DFT results

Crystal	Symmetry	Case	experiment	Method	Conduction band minimum below the vacuum level [eV]
cuprous oxide	#63	(100) surface, 5.5 Å thin film	Cu2O (cuprite, Pn-3m): electron affinity 3.2 eV	r²SCAN+D4	4.3